{"compound": "ScLuO₃", "space_group": "R3̄c, no. 167", "method": "SevenNet-0+D3(BJ) (machine-learned potential)", "remark": "without LO-TO splitting", "maximum zone-center phonon frequency (no LO-TO splitting) [cm⁻¹]": 628}
{"compound": "PtCu₄", "space_group": "Immm, no. 71", "method": "EAM (force field)", "remark": "doubtful: it relaxed to a cell whose proportions differ from the given one's by over 8%; without LO-TO splitting", "maximum zone-center phonon frequency (no LO-TO splitting) [cm⁻¹]": 270}
{"compound": "vanadium disulfide (VS₂)", "system": "ultrathin sheet", "method": "r2SCAN", "remark": "without LO-TO splitting", "maximum zone-center phonon frequency (no LO-TO splitting) [cm⁻¹]": 443}
{"compound": "rock-salt TiN", "space_group": "Fm-3m", "method": "LDA", "remark": "without LO-TO splitting", "maximum zone-center phonon frequency (no LO-TO splitting) [cm⁻¹]": 554}
{"compound": "SrPb2Zr2Nb2O12", "space_group": "R-3m", "method": "SevenNet-0+D3(BJ) (machine-learned potential)", "remark": "without LO-TO splitting", "maximum zone-center phonon frequency (no LO-TO splitting) [cm⁻¹]": 866}
{"compound": "ordered In₀.₅Al₀.₅P₀.₅Sb₀.₅", "space_group": "P3m1, no. 156", "system": "keeping the GaAlPSb lattice", "method": "PBE", "remark": "without LO-TO splitting", "maximum zone-center phonon frequency (no LO-TO splitting) [cm⁻¹]": 382}
{"compound": "Sr₂LaTaO₆", "space_group": "R3̄, no. 148", "method": "PBEsol", "remark": "without LO-TO splitting", "maximum zone-center phonon frequency (no LO-TO splitting) [cm⁻¹]": 767}
{"compound": "B2 LaMg", "space_group": "Pm-3m", "method": "vdW-DF-cx", "remark": "without LO-TO splitting", "maximum zone-center phonon frequency (no LO-TO splitting) [cm⁻¹]": 210}
{"compound": "Si5Ge3Sn2", "space_group": "R3m", "method": "PET-OMAD-S (machine-learned potential)", "remark": "without LO-TO splitting", "maximum zone-center phonon frequency (no LO-TO splitting) [cm⁻¹]": 461}
{"compound": "WMoSe3Te", "space_group": "P3m1", "system": "-0.8% biaxial strain in the (0001) plane", "method": "rev-vdW-DF2", "remark": "without LO-TO splitting", "maximum zone-center phonon frequency (no LO-TO splitting) [cm⁻¹]": 339}
{"compound": "CoNi₃SiV₃", "space_group": "Pm, no. 6", "method": "MACE-MPA-0 (machine-learned potential)", "remark": "without LO-TO splitting", "maximum zone-center phonon frequency (no LO-TO splitting) [cm⁻¹]": 319}
{"compound": "Zr₂VN₃", "space_group": "P6̄m2, no. 187", "method": "PET-MAD-S 1.6 (machine-learned potential)", "remark": "without LO-TO splitting", "maximum zone-center phonon frequency (no LO-TO splitting) [cm⁻¹]": 628}
{"compound": "SbB₅N₆", "space_group": "R32, no. 155", "method": "GFN1-xTB (tight binding)", "remark": "without LO-TO splitting", "maximum zone-center phonon frequency (no LO-TO splitting) [cm⁻¹]": 1523}
{"compound": "trigonal tellurium", "system": "-1% biaxial strain parallel to (0001)", "method": "CHGNet 0.3.0 (machine-learned potential)", "remark": "doubtful: it relaxed to a cell whose proportions differ from the given one's by over 8%; without LO-TO splitting", "maximum zone-center phonon frequency (no LO-TO splitting) [cm⁻¹]": 147, "expt.": "unstrained Te (P3221): highest zone-centre phonon 141 cm⁻¹ (Raman at room temperature)"}
{"compound": "ordered Ba₀.₅Ca₀.₅HfO₃", "space_group": "Pmm2, no. 25", "method": "SevenNet-0 (machine-learned potential)", "remark": "without LO-TO splitting", "maximum zone-center phonon frequency (no LO-TO splitting) [cm⁻¹]": 750}
{"compound": "HfPtS₂Se₂", "space_group": "Pm, no. 6", "method": "PBE+D3(BJ)", "remark": "without LO-TO splitting", "maximum zone-center phonon frequency (no LO-TO splitting) [cm⁻¹]": 327}